DFT results

NiSi4Ti [Amm2]; GGA-PBE; E_form: -0.20 eV per atom
ordered GaP0.5As0.25Sb0.25 [Cm]; GGA-PBE; volume per atom: 23.7 Å³/atom
AgLiO [C2/c], under 2.5 GPa pressure; SevenNet-0+D3(BJ) (machine-learned potential); volume per atom: 12.5 Å³/atom
Ni4Pt3 [C2/m], ferromagnetic order; r²SCAN; density of states within about 0.4 eV of the Fermi energy: 0.995 states/eV per atom; spin polarization near the Fermi level: -60.74 %; maximum atom-resolved spin moment: 0.944 Bohr magnetons
β-tungsten disilicide; r²SCAN (remark: doubtful: the gap is so narrow that the bands may be crossed or inverted); computed lowest direct bandgap: 0.827 eV
Al2C4Ti3W3 [P3m1]; TPSS; computed energy band gap: 0.00 eV
cadmium chromium selenide spinel; GGA-PBE; volume per atom: 22.9 Å³/atom [measured: volume 22.07 Å³/atom (diffraction)]
Al2CoRu [Fm-3m]; GGA-PBEsol; E_form: -0.62 eV per atom
Ge3O8Ti [C2/m], in the Ge3SiO8 lattice; GGA-PBEsol; ε_s: 20.1
Al2Ba3Hf3 [P-4m2]; GGA-PBEsol; density of states within about 0.2 eV of the Fermi energy: 1.238 states/eV per atom
GeNi2Zn [Fm-3m], under 3 GPa pressure; r²SCAN; lowest Γ-point phonon frequency excluding acoustic modes (imaginary reported as negative): 157.0 cm-1
ordered InP0.8Sb0.2 [R3m]; GGA-PBEsol; volume per atom: 27.1 Å³/atom